1. trigonal CoRhTe6Zr (P-3m1, No. 164): r²SCAN+rVV10 mean atomic volume 25.6 Å^3/atom
2. SrHfF6 (Fm-3m): r2SCAN mean atomic volume 21.6 Å^3/atom [lab value: SrHfF6 (P21/c): volume = 15.94 Å³/atom (293 K, diffraction)]
3. Bi2IrO7 (Pc): r²SCAN+rVV10 mean atomic volume 13.5 Å^3/atom
4. monoclinic Ru$_3$Ge$_2$ (P2/m, #10): r2SCAN mean atomic volume 13.7 Å^3/atom
5. rhombohedral KCrSe$_2$ (R-3m, #166): r²SCAN+rVV10 mean atomic volume 23.1 Å^3/atom
6. monoclinic Ba$_5$Zr$_2$P$_3$ (P2$_1$/c, #14): r2SCAN mean atomic volume 40.9 Å^3/atom
7. rhombohedral Ba$_4$Mo$_2$ReO$_{12}$ (R-3m, #166): r²SCAN+U mean atomic volume 13.9 Å^3/atom
8. monoclinic La$_3$NbS$_5$ (Cm, #8): r²SCAN+rVV10 mean atomic volume 22.8 Å^3/atom